First-principles data

Bi2ZnB2O7 (bismuth zinc oxyborate) [Pba2] / HSE06+D3 (remark: of the electrons alone, at long wavelengths) / refractive index 2.02 / birefringence 0.0640
BaZnP2O7 [P-1] / revPBE+D3 (remark: of the electrons alone, at long wavelengths) / refractive index 1.74 / birefringence 0.0477
Nb4Sr5O15 [P-3c1] / revPBE (remark: of the electrons alone, at long wavelengths) / refractive index 2.19 / birefringence 0.154
ZnTa2O6 (zinc tantalate) [P42/mnm] / r2SCAN+D3 (remark: of the electrons alone, at long wavelengths) / refractive index 2.26 / birefringence 0.0793
PbO (lead(II) oxide) [P4/nmm] / DFT (PBE) (remark: of the electrons alone, at long wavelengths) / refractive index 2.36 / birefringence 0.105 [observed: refractive index 2.66 (litharge, at 589 nm, single value), size of the birefringence 0.13 (litharge, at 671 nm, ordinary minus extraordinary index, Li light)]
ZnTm2BaO5 [Pnma] / PBE0 (remark: of the electrons alone, at long wavelengths) / refractive index 1.98 / birefringence 0.0120
defect stannite In2HgTe4 / DFT-LDA (remark: of the electrons alone, at long wavelengths) / refractive index 3.63 / birefringence 0.0994
ZrSe3 (zirconium triselenide) [P21/m] / RPBE (remark: of the electrons alone, at long wavelengths) / refractive index 2.72 / birefringence 1.22
BaGa2Si2O8 [C2/c] / BLYP (remark: of the electrons alone, at long wavelengths) / refractive index 1.67 / birefringence 0.0118
alpha-gallium telluride / DFT (PBE) (remark: of the electrons alone, at long wavelengths) / refractive index 2.84 / birefringence 0.718
rock salt sodium chloride / revPBE (remark: of the electrons alone, at long wavelengths) / refractive index 1.54 / birefringence 0.000 [observed: refractive index 1.54 (visible)]
alpha-Al2O3 [R-3c] / BLYP (remark: of the electrons alone, at long wavelengths) / refractive index 1.79 / birefringence 0.00849 [observed: refractive index 1.75 (rhombohedral, 293 K), size of the birefringence 0.008 (sapphire, single crystal, at 1053 nm)]
MgGa2S4 (magnesium thiogallate) [C2/c], using the r2SCAN-rVV10 relaxed structure / r2SCAN meta-GGA (remark: of the electrons alone, at long wavelengths) / refractive index 2.29 / birefringence 0.0658
rock salt lead selenide [Fm-3m], using the r2SCAN-rVV10 relaxed structure / r2SCAN+rVV10 with independent particles and HSE06's gap (remark: at long wavelengths) / refractive index 4.10 / birefringence 0.000 [observed: refractive index 4.64 (at 826.6 nm)]
MgO (magnesium oxide) [Fm-3m], at the r²SCAN equilibrium geometry / HSE06 hybrid DFT (remark: on the structure from r²SCAN, of the electrons alone, at long wavelengths) / refractive index 1.72 / birefringence 0.000 [observed: refractive index 1.732 (powder, at 589 nm, grain immersion)]
Ba2TiGe2O8 (barium titanium germanate) [Cmm2] / r2SCAN+D3 (remark: of the electrons alone, at long wavelengths) / refractive index 1.82 / birefringence 0.0342
pyrite iron disulfide [Pa-3] / PBE0 (remark: of the electrons alone, at long wavelengths) / refractive index 3.06 / birefringence 0.000 [observed: refractive index 2.6 (at 550 nm)]
zinc-blende AlP [F-43m] / HSE06+D3 (remark: of the electrons alone, at long wavelengths) / refractive index 2.68 / birefringence 0.000 [observed: refractive index 3 (zincblende, at 500 nm)]
rock salt calcium selenide / BLYP (remark: of the electrons alone, at long wavelengths) / refractive index 2.32 / birefringence 0.000 [observed: refractive index 2.274 (B1, at 589 nm)]
CoTiO3 (cobalt titanate) [R-3] / HSE06+D3 (remark: D3 may have made this false; of the electrons alone, at long wavelengths) / refractive index 2.27 / birefringence 0.170
Ba3V4O13 [C2/c], on the r2SCAN+rVV10 structure / r2SCAN meta-GGA (remark: of the electrons alone, at long wavelengths) / refractive index 1.84 / birefringence 0.0571
scheelite-type sodium periodate / HSE06 hybrid DFT (remark: of the electrons alone, at long wavelengths) / refractive index 1.65 / birefringence 0.0365 [observed: refractive index 1.743 (H0_4, tetragonal, at 589 nm, along c)]
beryllonite (sodium beryllium phosphate) / HSE06+D3 (remark: of the electrons alone, at long wavelengths) / refractive index 1.55 / birefringence 0.0103 [observed: refractive index 1.56 (beryllonite, mean of principal indices), size of the birefringence 0.009 (beryllonite, single crystal, at 589 nm)]
sillenite-type Bi12GeO20, at the r²SCAN equilibrium geometry / HSE06 hybrid DFT (remark: on the structure from r²SCAN, of the electrons alone, at long wavelengths) / refractive index 2.32 / birefringence 0.000 [observed: refractive index 2.54 (single crystal, at 660 nm)]
Sr(N3)2 (strontium azide) [Fddd] / DFT (PBEsol) (remark: of the electrons alone, at long wavelengths) / refractive index 1.74 / birefringence 0.402
scheelite-type calcium molybdate / revPBE (remark: of the electrons alone, at long wavelengths) / refractive index 1.93 / birefringence 0.00165 [observed: refractive index 1.974 (powellite, tetragonal, at 589 nm), size of the birefringence 0.011 (powellite, at 589 nm)]
Ca3Ga3TaSi2O14 (CTGS) [P321] / PBE0 (remark: of the electrons alone, at long wavelengths) / refractive index 1.77 / birefringence 0.0572
T′-phase neodymium cuprate, at the r²SCAN equilibrium geometry / r2SCAN with independent particles and HSE06's gap, at 589 nm / refractive index 2.43 / birefringence 0.636
CaV2O6 [C2/m] / revPBE+D3 (remark: it relaxed far from the starting structure; of the electrons alone, at long wavelengths) / refractive index 2.23 / birefringence 0.413
CdCl2-type CoCl2 [R-3m] / revPBE (remark: it relaxed far from the starting structure; of the electrons alone, at long wavelengths) / refractive index 1.94 / birefringence 0.726 [observed: refractive index 1.51 (at 630 nm)]
alpha-cesium chloride [Pm-3m] / r2SCAN+D3 (remark: of the electrons alone, at long wavelengths) / refractive index 1.66 / birefringence 0.000 [observed: refractive index 1.64 (at 589.3 nm)]
Sr2CuO2Cl2 [I4/mmm] / B3LYP (remark: of the electrons alone, at long wavelengths) / refractive index 1.95 / birefringence 0.237